First-principles data

Experimentally, GeSe (orthorhombic layered, Pnma) has an ionisation energy of 5.48 eV (XPS). Calculations on a free-standing 2D crystal of orthorhombic GeSe (2 layers) with optB86b-vdW yield an ionization energy of 4.7 eV. Calculations on the (010) surface of CdCoF4 (Cmmm) (6.9 Å film) with RPBE yield an ionization energy of 5.4 eV. Calculations on the (0001) surface of hexagonal-diamond Ge (P63/mmc) (16.8 Å film, hydrogen-capped) with hybrid DFT (HSE06) yield an ionization energy of 4.6 eV. With DFT (r2SCAN), we obtain for neutral Mo_S (next to 2 Mo and 1 W) in a sheet of W2MoS6 (27-atom cell) (remark: doubtful) an ionization energy of 5.6 eV. Calculations on the (100) face of ordered Sn0.5Si0.5O2 (No. 113) (8.9 Å film) with PBE+D3 yield an ionization energy of 7.5 eV. Calculations on a (110) thin film of InSb (about 11 Å thick) with DFT (r2SCAN) yield an ionization energy of 4.7 eV. Calculations on the (11-20) face of Be3CdS3Se (No. 160) (3.6 Å film) with HSE03 yield an ionization energy of 7.0 eV. Calculations on the (11-20) face of ordered InAs0.8Sb0.2 (No. 160) (8.7 Å film) with DFT-PBEsol yield an ionization energy of 4.8 eV. Calculations on a sheet of SnGeSe2 with SCAN (remark: doubtful) yield an ionization energy of 4.9 eV. With DFT (LDA), we obtain for the (11-20) face of YAlO3 (No. 167) (10.5 Å film) an ionization energy of 6.8 eV. With DFT (r2SCAN), we obtain for the (001) surface of GaNbO4 (C2/m) (6.3 Å film) an ionization energy of 7.2 eV. Calculations on neutral V_S in a sheet of WS2 (36-atom cell) with DFT-PBE yield an ionization energy of 5.7 eV.